Calculated properties

ordered ZrZnGa₀.₅Al₀.₅ (11-20) (P-6m2, no. 187), film 4.3 angstroms in thickness by DFT (PBEsol) -> surface energy per unit area 1.69 J/m²
ε-dititanium nitride, neutral H interstitial, 24-atom supercell, Ti-rich conditions by DFT (LDA) (remark: doubtful: it includes the strain energy of another functional's geometry) -> formation energy -0.88 eV
Sr₃In₄O₉ (R32, no. 155) by hybrid DFT (HSE06) -> a-axis length 5.788 Å, unit-cell parameter c 24.27 Å, density 6.126 g/cc, mean NN distance 2.212 Å, mean interatomic distance between strontium and its 3 nearest neighbouring atoms 2.492 Å
digallium pentatelluride (Ga₂Te₅) (I4/m, no. 87), S substitutional on Ga, 1/8 substitution by DFT (r2SCAN) -> a-axis length 8.146 Å, unit-cell parameter c 6.969 Å, doped-site bond distance d_avg, averaged over the 4 nearest neighbours 2.837 Å, volumetric strain based on volume per atom 0.724 %
ordered In₀.₈Ga₀.₂As (100) (I-4, no. 82), film 9.5 angstroms in thickness by PBEsol+D3 -> theoretical band gap Eg 0.75 eV; vs expt.: In0.8Ga0.2As (alloy, zinc blende, F-43m): band gap 0.51 eV (film, 300 K, photoluminescence)
CZTS (Cu₂ZnSnS₄) (Pmc2₁, no. 26) by PET-OMat-S (machine-learned potential) -> formation enthalpy -0.43 eV atom⁻¹; vs expt.: Cu2ZnSnS4 (I-4): formation enthalpy -467.6 kJ/mol
CaAu3Zn3 (P63/m), (0001) surface, 6.3 Å film by hybrid DFT (HSE06) (remark: doubtful: it includes the strain energy of another functional's geometry) -> surface energy per unit area 0.85 J/m²
Ba₂SrMg₃O₆ (C2, no. 5) by LAK -> electron band mass 0.45 m0
Sr₄RhAg (001) (C2/c, no. 15), film 11.5 angstroms in thickness by r2SCAN+D3(BJ)-ATM -> density of states N(E) averaged over approximately EF ± 0.2 eV 0.690 states/eV per atom
Ti₃Co₂Cu, film, in (110) orientation,, t ≈ 8 Å, outermost Co atoms replaced with Ru by DFT (PBEsol) -> mean NN distance 2.504 Å, vertical distance between the top and bottom atoms 6.593 Å, first-neighbor distance from a substitutional site to the film's host atoms 2.438 Å
B₄P₃As (11-20) (P3m1, no. 156), film 8.1 angstroms in thickness by DFT (r2SCAN) -> ionisation energy 5.74 eV
KZrF₅ (100) (Immm, no. 71), film 10.4 angstroms in thickness by r2SCAN-L -> ionisation energy 7.83 eV
P, sheet by DFT (r2SCAN) -> a-axis length 3.289 Å, b-axis lattice constant 4.635 Å, vertical distance between the top and bottom atoms 2.084 Å
ordered In₀.₅Al₀.₅P₀.₅As₀.₅ (010) (Cm, no. 8), film 4.1 angstroms in thickness by DFT (r2SCAN) -> surface energy per unit area 0.62 J/m²
AlB₂P₃ (P3m1, no. 156), neutral Al-on-P antisite defect (site 4 of 6), calculated in a cell of 36 atoms by r2SCAN0 -> theoretical largest spacing between adjacent energy levels near the Fermi level 1.275 eV, theoretical occupied-unoccupied gap 1.275 eV
gamma-trititanium pentoxide, S substitutional on O (site 1 of 3), 1/20 substitution by SevenNet-l3i5 (machine-learned potential) -> substitutional energy 3.97 eV
CdS (P42/mnm), (100) surface, 10.6 Å film by BEEF-vdW -> ionisation energy 6.20 eV; vs expt.: CdS (P63mc): ionisation energy 7.26 eV (photoemission)
Pd3CuIn2 (P4/mmm) by PET-OMat-S (machine-learned potential) -> formation enthalpy -0.40 eV atom⁻¹
VMoPt₁₄ (P4/mmm, no. 123), neutral Pt vacancy (site 4 of 5), calculated in a cell of 32 atoms by hybrid DFT (HSE06) (remark: doubtful: the cells may be in different spin or electronic states, so their differences needn't come from the stated change) -> density of states N(E) averaged over approximately EF ± 0.4 eV 0.689 states/eV per atom, spin polarisation in the vicinity of the Fermi level 5.98 %, total spin moment per cell 2.969 Bohr magnetons
InGa₂Te₂Se (Cm, no. 8), 2D slab, 1L by PBEsol+D3 -> ionisation energy 5.12 eV
UNi₄Al (F-43m, no. 216), Tl substitutional on Al, 1/4 substitution by DFT (r2SCAN) -> a-axis length 6.863 Å, doped-site bond distance d_avg, averaged over the 16 nearest neighbours 2.928 Å, volumetric strain based on volume per atom 2.087 %
In2SnO5 (Cmcm), (001) surface, 5.2 Å film by hybrid DFT (HSE06) -> electron affinity 4.13 eV
YScCSe (11-20) (P6₃mc, no. 186), film 7.2 angstroms in thickness by DFT (PBEsol) -> surface energy per unit area 1.36 J/m²
Zr₂N₂Te (11-20) (P6₃/mmc, no. 194), film 3.7 angstroms in thickness by hybrid DFT (HSE06) -> theoretical band gap Eg 1.60 eV